Calculated properties

Calculations on MgHg2Te3 in Imm2 with DFT-PBEsol yield an average volume per atom of 34.2 Å3/atom.

Calculations on Ta4TiNbFe2 in P4/mmm with DFT-r2SCAN yield a ΔHf of 0.01 eV per atom.

Calculations on Pb2CdS3 in I4/mmm (under biaxial strain of +1.5% in the (110) plane) with DFT-r2SCAN yield a strain-induced change in total energy of 3.951 meV per atom and an average of the two in-plane principal stresses (tension taken as positive) of 1.577 GPa.

With DFT-PBEsol, we obtain for CuRuFeAl in F-43m (remark: without LO-TO splitting) a highest optical phonon frequency at Γ of 336 cm⁻¹.

With WC, we obtain for Co4AuSn5 in P4/mmm (constrained to the Co4AuGa5 lattice) a DOS near EF (about ±0.2 eV) of 0.627 states/eV per atom and a highest spin moment of any atom of 0.000 μ_B.

Calculations on HfTi2Si3 in C2 with DFT-r2SCAN yield a cell length a of 8.114 Å, a b-axis length of 9.520 Å, a lattice constant c of 5.113 Å, a density of 6.386 g/cm3, an average nearest-neighbor distance ⟨dNN⟩ of 2.489 Å and a β (conventional cell) of 109.3 degrees.

Calculations on Cu5HF4 in R-3m with DFT-r2SCAN yield a density of 6.597 g/cm3, an average nearest-neighbor distance ⟨dNN⟩ of 2.145 Å, a cell length a of 2.798 Å, a lattice constant c of 43.97 Å and an average distance from the Cu site to its 6 nearest neighbors of 2.190 Å.

Calculations on In6GaAsP2Sb4 in Cm with DFT-r2SCAN yield an average volume per atom of 30.3 Å3/atom.

With DFT-PBEsol, we obtain for K4AuCuAsP in Cm (under 2 GPa pressure) a conduction-band effective mass of 0.29 m₀.

Calculations on Cu2HgGeSe3Te in Ama2 with PET-MAD-S 1.6 (machine-learned potential) yield a ΔHf of -0.25 eV per atom.

With DFT-PBEsol, we obtain for MoCu3RuNi3 in Cm a ΔHf of 0.13 eV per atom.

Calculations on In2B3N4As in Imm2 (under biaxial strain of +3% in the (001) plane) with rev-vdW-DF2 yield an average volume per atom of 12.1 Å3/atom.

Calculations on Ca3ZnO in Pm-3m (under biaxial strain of -2% in the (110) plane) with MACE-MPA-0 (machine-learned potential) yield an average volume per atom of 22.1 Å3/atom.

With PBEsol+SOC, we obtain for Ti2Ag in Cmmm a computed band-gap energy of 0.00 eV.

With Hartree-Fock, we obtain for BaSbO3 in C2/m a computed band-gap energy of 7.24 eV. Experimentally, BaSbO3 (breathing-distorted cubic perovskite, Fm-3m) has a smallest direct gap of 2.54 eV (powder, 300 K, diffuse reflectance spectroscopy).

With optB88-vdW, we obtain for Ba3Cu2P4 in C2/m a computed band-gap energy of 0.00 eV.

Calculations on Ba6MgPbO2 in Fm-3m (under biaxial strain of +1% in the (001) plane) with DFT-r2SCAN yield a density of 5.270 g/cm3, an average nearest-neighbor distance ⟨dNN⟩ of 2.997 Å, a shortest Ba nearest-neighbour distance of 2.741 Å, a longest Ba–X distance (X = first-shell neighbor) of 2.795 Å and a strain along the (001) plane normal of -0.973 %.

With DFT-PBEsol, we obtain for Hf2TiO5 in Cmc21 (under 6 GPa pressure) (remark: doubtful: it relaxed to a cell whose proportions differ from the given one's by over 8%) a magnetization M of 0.08 μ_B/atom.

With PET-OMat-S (machine-learned potential), we obtain for CoPtAs in F-43m a lowest ω_opt(Γ) (< 0 if imaginary) of 174.8 cm⁻¹.

With DFT-r2SCAN, we obtain for SrB6 in Pm-3m (-1.5% uniaxial strain along [110]) (remark: without LO-TO splitting) a highest optical phonon frequency at Γ of 1222 cm⁻¹.

With DFT-HSE06, we obtain for ordered PbS0.4Se0.2Te0.4 in I4mm a computed band-gap energy of 1.01 eV.

Calculations on KAgCl3 in R-3c (under biaxial strain of -1.6% in the (0001) plane) with DFT-PBEsol yield an average volume per atom of 24.5 Å3/atom.

Calculations on MgGeTeO6 in P312 with DFT-PBEsol yield a Voigt–Reuss–Hill shear modulus of 72.32 GPa, a Hill Young's modulus EH of 183.2 GPa, an elastic modulus C11 of 306.7 GPa, an elastic modulus C12 of 128.7 GPa and an elastic modulus C13 of 58.24 GPa.

Calculations on Ca2HfNbSe6 in P4/mmm with MACE-MPA-0 (machine-learned potential) yield a ΔHf of -1.08 eV per atom.

Calculations on IrPTe in Pmn21 with DFT-HSE06 yield a computed minimum direct band gap of 1.843 eV.

Calculations on MnRh3O8 in R-3m with rev-vdW-DF2 yield a DOS near EF (about ±0.4 eV) of 0.731 states/eV per atom, a spin polarization P close to the Fermi level of 9.03 % and a highest spin moment of any atom of 2.670 μ_B.

Calculations on Ag2LiSbS4 in I-42m with DFT-PBEsol yield a density of 4.285 g/cm3, an average nearest-neighbor distance ⟨dNN⟩ of 2.421 Å, a cell length a of 5.707 Å, a lattice constant c of 11.25 Å and an average distance from the S site to its 4 nearest neighbors of 2.460 Å.

Calculations on Hf4Co3Au in Pm with SevenNet-l3i5 (machine-learned potential) yield a lowest ω_opt(Γ) (< 0 if imaginary) of 47.19 cm⁻¹.

With DD-r²SCANH, we obtain for NaC9H7O7 in P-1 (-1% uniaxial strain along [001]) a computed minimum direct band gap of 6.309 eV.

With DFT-PBEsol, we obtain for 2H-AgGaO2 in P63/mmc a computed band-gap energy of 0.70 eV. Experiment gives AgGaO2 (β, cristobalite type) a band gap of 2.18 eV.

Calculations on Ir4HgIn3 in P4/mmm with MACE-MPA-0 (machine-learned potential) (remark: doubtful: it relaxed to a cell whose proportions differ from the given one's by over 8%) yield a ΔHf of 0.11 eV per atom.

Calculations on Sr2Cu2MgO2Se2 in I4/mmm (under 8 GPa pressure) with DFT-r2SCAN yield an average volume per atom of 15.4 Å3/atom.